Computed values

With PBE+D3(BJ), we obtain for ordered ZnS0.5Se0.5 (R-3m) a density of electronic states g(E) within roughly 0.2 eV on either side of the Fermi level of 0.208 states/eV per atom and a Fermi velocity averaged over the Fermi surface of 3.974 10⁵ m/s.
With PET-OMat-S (machine-learned potential), we obtain for Hf2TiNbN4 (hafnium titanium niobium nitride) (Pmmm) (+2% biaxial strain in (100), no Poisson relaxation) a total energy per atom referenced to zero strain of 16.38 meV per atom and a mean in-plane stress σ_∥ (positive = tensile) of 11.24 GPa.
Calculations on GaAlAsSb (P3m1) with optB88-vdW yield an average volume per atom of 27 Å^3/atom.
Calculations on cubic WO3 (-3% [110] uniaxial strain) with WC yield a lowest ω_opt(Γ) (< 0 if imaginary) of -286.9 1/cm.
Calculations on a freestanding sheet of ZrPtS2Se2 with GFN1-xTB (tight binding) yield a directionally averaged hole effective mass (harmonic mean) of 1.411 m_0.
In experiments on unstrained CaGa2S4 (orthorhombic, Fddd), the band gap is 4.2 eV. Calculations on CaGa2S4 (calcium gallium sulfide) (Cccm) (-0.75% [100] uniaxial strain) with DFT (PBEsol) yield a theoretical lowest direct bandgap of 2.694 eV.
Calculations on Ta2NbSe2Te4 (Cm) with PBE+D3(BJ) yield a density of electronic states g(E) within roughly 0.2 eV on either side of the Fermi level of 0.344 states/eV per atom.
With MACE-MPA-0 (machine-learned potential), we obtain for the Li-Ca-Ga compound LiCa2Ga (Fm-3m) an incompressibility of 25 GPa.
Calculations on Li3As (lithium arsenide) (Fm-3m) with PET-OMAD-S (machine-learned potential) yield a lowest ω_opt(Γ) (< 0 if imaginary) of 185.7 1/cm.
With PET-OMat-S (machine-learned potential), we obtain for Mo2GaC MAX phase (-0.8% [1-100] uniaxial strain) a total energy per atom referenced to zero strain of 0.572 meV per atom and a uniaxial normal stress (compression negative) of -1.667 GPa.
As measured, unstrained Cr3Se4 (C2/m) has an ordered moment of 4 μB (for Cr, 4.2 K, Cr I site). With DFT (PBE), we obtain for monoclinic Cr3Se4 (+1.6% [010] uniaxial strain) a density of electronic states g(E) within roughly 0.2 eV on either side of the Fermi level of 0.330 states/eV per atom, a spin polarisation near the Fermi level of 85.15 %, a maximum atom-resolved spin moment of 3.383 μ_B, a total energy per atom referenced to zero strain of 1.361 meV per atom and a uniaxial normal stress (compression negative) of 1.415 GPa.
With DFT (PBEsol), we obtain for wurtzite BeO (P63mc) (+1.5% uniaxial strain along [0001]) an average strain perpendicular to the loading direction of -0.223 %.
Calculations on CsHgSb (cesium mercury antimonide) (P6_3/mmc) with PBE+D3(BJ) (remark: doubtful) yield a Voigt–Reuss–Hill shear modulus of 16.13 GPa, a Young's modulus E in the Hill approximation of 39.78 GPa, an elastic stiffness c11 of 68.69 GPa, an elastic stiffness c12 of 28.63 GPa, an elastic stiffness c13 of 9.99 GPa and an elastic stiffness c33 of 25.08 GPa.
With GFN1-xTB (tight binding), we obtain for WMo2S6 (tungsten molybdenum sulfide) (Cm) (+1.5% [010] uniaxial strain) (remark: doubtful: it relaxed to a cell whose proportions differ from the given one's by over 8%) a theoretical electronic band gap of 1.2 eV.
With DFT-LDA, we obtain for CuAsS2 (P-4m2) a density of electronic states g(E) within roughly 0.2 eV on either side of the Fermi level of 0.269 states/eV per atom and a Fermi velocity averaged over the Fermi surface of 5.955 10⁵ m/s.
Experiment gives MgN2O6 (Pa-3) a density of 2.3 g/cm³ (cubic, approximate) and a = 7.477 Å (cubic). With DFT (PBEsol), we obtain for MgN2O6 (Pa-3) a density ρ of 2.279 g/cc, an average nearest-neighbour interatomic distance of 1.346 Å, a unit cell dimension a of 7.561 Å and an average distance from the Mg site to its 6 nearest neighbors of 2.096 Å.
Calculations on a freestanding sheet of ordered Mg0.5Zn0.5Cl2 with hybrid DFT (HSE06) yield a theoretical lowest direct bandgap of 5.970 eV.
Calculations on La2Ni2Ga3Al (Amm2) with DFT (PBE) yield a theoretical electronic band gap of 0.0 eV.
With HSE06@PBE, we obtain for Ag2O3 (silver oxide) (Fdd2) a theoretical lowest direct bandgap of 1.856 eV.
Calculations on C15 ZrNi2 (at p = 6 GPa) with AM05 yield a density of electronic states g(E) within roughly 0.2 eV on either side of the Fermi level of 1.015 states/eV per atom.
With DFT (r2SCAN), we obtain for LiNbO2 (P63/mmc) (at 3 GPa) a directionally averaged hole effective mass (harmonic mean) of 0.652 m_0.
Calculations on Mg2Zn3O5 (R3m) with DFT-LDA yield a CBM effective mass of 0.24 m_0.
In experiments on NbN (P-6m2) at ambient pressure, the volume is 10.44 Å³/atom (diffraction). Calculations on WC-type NbN (P-6m2) (at 4 GPa) with PET-OMat-S (machine-learned potential) yield an average volume per atom of 11 Å^3/atom.
With MACE-MPA-0 (machine-learned potential), we obtain for TiCrO4 (titanium chromium oxide) (Pmn2_1) an average volume per atom of 11 Å^3/atom.